Computed values

According to r²SCAN, rhombohedral ordered Ga₀.₇₅Al₀.₂₅Sb (space group No. 160) has a m_e* of 0.04 m₀.

According to GGA-PBEsol, tetragonal ordered Ge₂.₅Si₀.₅N₄ (space group No. 82) has a m_e* of 0.25 m₀.

According to GW (G₀W₀@LDA), α-caesium lead triiodide has a calculated energy band gap of 2.2 eV.

At the PET-OMat-S (machine-learned potential) level, hexagonal NaScNi₄Si₂ (space group No. 187) shows a Hill shear modulus of 40.98 GPa, an E_Hill of 101.7 GPa, a c11 of 198.5 GPa, a c12 of 80.20 GPa, a c13 of 19.44 GPa and a c33 of 66.39 GPa.

At the GGA-PBEsol level, Sn4Ge5C (space group R3m) shows a DOS within ~0.2 eV of E_F of 0.201 states/eV per atom.

According to HSE06@PBE, low cristobalite (silicon(IV) oxide) has a calculated smallest direct gap of 7.330 eV. In the lab, SiO2 (P42/mnm) shows an optical gap of 8.75 eV (single crystal, 290 K, optical absorption threshold).

According to r²SCAN, orthorhombic AuAg₂Bi₂ (space group No. 64) (under 0.5 GPa pressure) has an a-axis lattice constant of 10.79 Å, a lattice constant b of 8.724 Å, a c-axis length of 4.972 Å, a calculated density of 11.79 g/cm3, a mean nearest-neighbour (NN) spacing of 2.919 Å and a shortest bond length from Ag to its first coordination sphere of 2.854 Å.

At the PBE+D3(BJ) level, monoclinic TaWSe₄ (space group No. 12) (uniaxially strained by +3% along [001]) shows a longest Ta–X distance (X = first-shell neighbor) of 2.612 Å and a mean lateral strain ε_lat of -0.483 %.

According to GGA-PBEsol, monoclinic Ta₂Nb₂Mo₂C₃ (space group No. 12) (-1.5% equibiaxial strain in (001)) has a longest Mo–X distance (X = first-shell neighbor) of 2.147 Å and a strain perpendicular to the (001) plane of 0.856 %.

At the PBE+D3(BJ) level, trigonal ZrTe₂ (zirconium(IV) telluride) (space group No. 164) (+1% equibiaxial strain in (0001)) (remark: without LO-TO splitting) shows a top zone-centre optical mode of 223 cm-1.

According to GGA-PBEsol, monoclinic Ni₃Al₄ (space group No. 12) has a V/N of 14 Å³ per atom.

At the PW91 level, Mg3SSeTe (space group P3m1) shows a V/N of 28 Å³ per atom.